[r2SCAN+SOC] monoclinic TiSnSSe₃ in #6, freestanding sheet, thickness 1 layer: near-Fermi-level density of states (DOS, window half-width ≈ 0.2 eV) = 0.194 states/eV per atom
[GGA-PBE] GaAl3N4 in Pmc21, neutral H interstitial, 32-atom cell: calculated largest energy gap near the Fermi level = 2.562 eV, calculated energy gap between occupied and unoccupied states = 0.000 eV [lab value: GaAl3N4 (alloy, P63mc): band gap = 5.2 eV (film, doped, 295 K, photoluminescence)]
[HSE06+D3(BJ)] trigonal Sr₂CaF₆ in #164, neutral Vac_Sr, 36-atom supercell: calculated largest energy gap near the Fermi level = 8.688 eV, calculated energy gap between occupied and unoccupied states = 0.102 eV, total spin moment per cell = 2 Bohr magnetons, maximum local spin moment = 0.423 Bohr magnetons
[LDA] GaAlAsSb in R3m, (11-20) surface, 8.4 Å film: E_surf = 0.7 J/m²
[LDA] FeTi2S4 in C2/m, (001) surface, 10.0 Å film (remark: doubtful): near-Fermi-level density of states (DOS, window half-width ≈ 0.2 eV) = 0.521 states/eV per atom
[EAM (force field)] cubic Co₃Au in #221: average volume per atom = 13 A^3/atom
[GGA-PBE] ε-FeSi, neutral Vac_Si, 32-atom supercell (remark: doubtful: the moment doesn't fit the electron count, so bands are partly filled on this k-mesh): total spin moment per cell = 4.218 Bohr magnetons, maximum local spin moment = 1.123 Bohr magnetons
[rVV10] W2TiMoSi8 in P-1 (remark: doubtful: it includes the strain energy of another functional's geometry): energy relative to the composition-weighted average of WMoSi₄ and WTiSi₄ in their C2/m forms = -2.535 meV atom⁻¹
[GGA-PBEsol] thortveitite (Sc₂Si₂O₇): ΔE_f = -3.3 eV atom⁻¹
[LDA] hexagonal MoSeTe in #186, freestanding sheet, thickness 1 layer (remark: doubtful): conduction band minimum below the vacuum level = 4.3 eV
[GGA-PBE] BaTiTe2H2 in Pmm2, neutral H vacancy (2-fold site), under +0.75% of biaxial strain in the (100) plane (on the ordered crystal's own axes), 24-atom cell, from the pure elements: defect formation enthalpy ΔH_f = -0.2 eV
[GGA-PBEsol] hexagonal ScAl₂P₃ in #187, (112̄0) surface plane, t_film = 3.6 Å (remark: doubtful: it includes the strain energy of another functional's geometry): E_surf = 0.8 J/m²
[HSE06] tetragonal ZrTiO₄ in #119, (1 0 0) surface plane, t_film = 9.7 Å: conduction band minimum below the vacuum level = 3.4 eV
[r²SCAN] Ti2TaNbRu4 in R-3m, neutral Ti-on-Nb antisite, 32-atom cell: mean outward relaxation of the nearest neighbours around the defect = -0.026 Å, greatest distance moved by any host atom = 0.028 Å
[r2SCAN+rVV10] rhombohedral C in #166, freestanding sheet, thickness of 3 layers (remark: doubtful): vacuum work function = 4.3 eV [lab value: C (P63/mmc): work function = 4.8 eV (film, 7 layers, Kelvin probe force microscopy in ultra-high vacuum)]
[LDA] rhombohedral In₂Ga₃As₅ in #160, (112̄0) surface plane, t_film = 8.2 Å: conduction band minimum below the vacuum level = 4.0 eV
[GGA-PBE] VO₂, (100)-oriented slab, thickness of about 9 Å, with substitution of the outermost O by S: near-Fermi-level density of states (DOS, window half-width ≈ 0.2 eV) = 0.381 states/eV per atom, spin polarization around the Fermi energy = 86.01 %, maximum local spin moment = 1.415 Bohr magnetons
[GGA-PBEsol] orthorhombic SnHfS₃ in #62, (0 1 0) surface plane, t_film = 7.4 Å: E_surf = 0.6 J/m²
[r²SCAN] cubic MoCoSi in #216: net magnetic moment μ = 0.3 μ_B/atom
[PBE0@PBE] orthorhombic InGa₂As₃ in #44, (1 0 0) surface plane, t_film = 4.1 Å: calculated E_g^dir = 3.041 eV
[GGA-PBE] rhombohedral InGaNSb in #160 (remark: doubtful): average electron speed at the Fermi level = 4.160 10⁵ m/s
[PBE+D3(BJ)] orthorhombic WMoTe₄ in #31: near-Fermi-level density of states (DOS, window half-width ≈ 0.4 eV) = 0.333 states/eV per atom
[LDA] tetragonal TaAs in #109, (1 0 0) surface plane, t_film = 5.1 Å: E_surf = 2.7 J/m²
[GGA-PBEsol] cubic Yb in #225, neutral Vac_Yb, 27-atom supercell: mean outward relaxation of the nearest neighbours around the defect = -0.017 Å, greatest distance moved by any host atom = 0.017 Å